Simulation summary

Within PBEsol, PtCd₂BaSi in I4mm is found to have a calculated band gap of 0.0 eV.

Within r2SCAN+D3(BJ), YAP (AlYO₃) (-1.2% uniaxial strain along [100]) is found to have a lowest optical phonon at the zone centre (negative if imaginary) of 131.2 cm⁻¹, a mean electronic relative permittivity of 3.857 and a long-wavelength refractive index (mean over directions) of 1.964. Experiment gives unstrained AlYO3 (Pnma) a refractive index of 1.96. Experiment gives unstrained AlYO3 (orthorhombic distorted perovskite (Pbnm), Pnma) an electronic permittivity of 3.677 (single crystal, along a, 300 K, spectroscopic ellipsometry).

Within r2SCAN+D3(BJ)-ATM+SOC, Ta₂O₅ in C2/m (+2% biaxial strain in the (100) plane) is found to have an energy relative to the unstrained cell of 6.940 meV/atom and a mean in-plane stress, positive in tension of 3.236 GPa.

Within HISS, MgHg2BeTe4 in P-4m2 is found to have an electron effective mass of 0.13 m_e.